Computed values

orthorhombic CdGePAs (No. 24) was studied in DFT-LDA, where its cell volume per atom equals 23.2 Å3/atom. Within B3LYP+SOC, trigonal SrMg2F6 (No. 162) is found to have a calculated bandgap energy of 9.59 eV. tetragonal LiFeCl4 (No. 82) was studied in DFT (PBEsol), where its ΔH_f equals -1.14 eV/atom. cubic LaNi4Cu (No. 216) was studied in DFT (r2SCAN), where its frequency of the lowest Γ-point optical mode (negative values denote imaginary frequencies) equals 84.19 1/cm. Within rVV10, rhombohedral Ba2GeI6 (No. 166) is found to have a calculated minimum direct band gap of 1.586 eV. tetragonal MnCr7 (No. 139) was studied in PET-OMat-S (machine-learned potential), where its frequency of the lowest Γ-point optical mode (negative values denote imaginary frequencies) equals 180.0 1/cm. Within DFT (PBEsol), hexagonal KCaScF6 (No. 174) is found to have a frequency of the lowest Γ-point optical mode (negative values denote imaginary frequencies) of 75.05 1/cm, an average ε_∞ of 2.621, a static refractive index n(0) averaged over directions of 1.619 and a birefringence n_∥ − n_⊥ relative to the optic axis of 0.041. In experiments on Sr3PbO (Pm-3m), the volume is 27.32 Å³/atom (diffraction). antiperovskite Sr3PbO was studied in r2SCAN0 (remark: doubtful: the cell isn't fully relaxed), where its cell volume per atom equals 27.4 Å3/atom. Within rev-vdW-DF2, Cu3Au-type Pt3In is found to have a D(E) averaged from about 0.2 eV below to about 0.2 eV above E_F of 0.785 states/eV per atom and an avg. Fermi velocity v_F of 3.870 10⁵ m/s. orthorhombic TiCo5 (No. 65) was studied in DFT (r2SCAN) (remark: doubtful), where its net magnetic moment μ equals 1.15 μ_B/atom. Sn5Ge4Pb3 (Cm) was studied in DFT (PBEsol), where its cell volume per atom equals 32.0 Å3/atom. Within HSEsol+SOC, orthorhombic TaIrCu (No. 63) is found to have a D(E) averaged from about 0.2 eV below to about 0.2 eV above E_F of 0.277 states/eV per atom. Hf3Ir6Zn2Ga (Immm) was studied in MACE-MPA-0 (machine-learned potential), where its frequency of the lowest Γ-point optical mode (negative values denote imaginary frequencies) equals 69.76 1/cm. LaCd (Cmcm) was studied in LAK, where its D(E) averaged from about 0.2 eV below to about 0.2 eV above E_F equals 1.017 states/eV per atom and its avg. Fermi velocity v_F equals 3.461 10⁵ m/s. Sr3Sc2O5Te (P4/mmm) was studied in DFT (r2SCAN) (remark: doubtful), where its m_h* (harmonic average over directions) equals 0.659 m_0. Within DFT-LDA, Ti3Pt2Ga (P4/mmm) is found to have a frequency of the lowest Γ-point optical mode (negative values denote imaginary frequencies) of 70.20 1/cm. Within r2SCAN+rVV10, NiAs-type CoSb is found to have a D(E) averaged from about 0.2 eV below to about 0.2 eV above E_F of 0.587 states/eV per atom and an avg. Fermi velocity v_F of 5.427 10⁵ m/s. tetragonal SrTiO3 (No. 140) (-1% [100] uniaxial strain) was studied in DFT (r2SCAN), where its E(ε) − E(0) equals 1.071 meV per atom and its σ (uniaxial, tension positive) equals -2.876 GPa. In the lab, InNbO4 (P2/c) shows a volume of 11.96 Å³/atom (diffraction). Within DFT (PBEsol), cubic InNbO4 (No. 216) is found to have a cell volume per atom of 29.3 Å3/atom. orthorhombic Al4CO4 (No. 36) (+1% biaxial strain parallel to (001)) was studied in DFT (r2SCAN), where its static relative permittivity equals 6.0. Within PET-OMat-S (machine-learned potential), cubic Ba2ZrPtO6 (No. 225) is found to have a frequency of the lowest Γ-point optical mode (negative values denote imaginary frequencies) of 109.0 1/cm, an average κ_L at room temperature of 6.393 W/mK and an average κ_L at room temperature (isotopically pure) of 6.427 W/mK. Within DFT (PBEsol), orthorhombic ZrMoW2N2 (No. 38) is found to have a ΔH_f of -0.51 eV/atom. NaLiRaSnSe4 (I-4) was studied in TASK, where its calculated minimum direct band gap equals 2.958 eV. Ca2PH (P-3m1) was studied in SCAN+rVV10, where its electron band mass equals 0.72 m_0. Within DFT (PBEsol), NaBa4CuC2O10 (I-42m) (at 6 GPa) is found to have a cell volume per atom of 13.3 Å3/atom. rhombohedral ordered Sn0.5Ge0.2Si0.3 (No. 160) was studied in DFT (r2SCAN), where its D(E) averaged from about 0.2 eV below to about 0.2 eV above E_F equals 0.120 states/eV per atom, its arithmetic mean of the Voigt and Reuss shear moduli equals 30.87 GPa, its polycrystalline Young's modulus (Hill) equals 78.13 GPa, its second-order elastic constant C11 equals 91.97 GPa, its second-order elastic constant C12 equals 36.71 GPa and its second-order elastic constant C13 equals 30.99 GPa. hexagonal TaCu3 (No. 187) was studied in DFT (r2SCAN), where its ΔH_f equals 0.21 eV/atom. Rh3Ag2Sb (P-3m1) was studied in vdW-DF-cx, where its D(E) averaged from about 0.2 eV below to about 0.2 eV above E_F equals 0.902 states/eV per atom. As measured, unstrained AgGaTe2 (chalcopyrite, I-42d) has a band gap of 1.32 eV (300 K). AgGaTe2 (I-42d) (-1.5% uniaxial strain along [110]) was studied in evGW@r2SCAN, where its calculated minimum direct band gap equals 1.328 eV. trigonal MgCd2Zn3O6 (No. 156) was studied in hybrid DFT (HSE06), where its cell volume per atom equals 13.4 Å3/atom. Within DFT-LDA, cubic MgRuCoSi (No. 216) is found to have a D(E) averaged from about 0.2 eV below to about 0.2 eV above E_F of 0.590 states/eV per atom and an avg. Fermi velocity v_F of 4.288 10⁵ m/s. tetragonal LaLi5F8 (No. 119) was studied in DFT (PBEsol), where its frequency of the lowest Γ-point optical mode (negative values denote imaginary frequencies) equals -44.58 1/cm.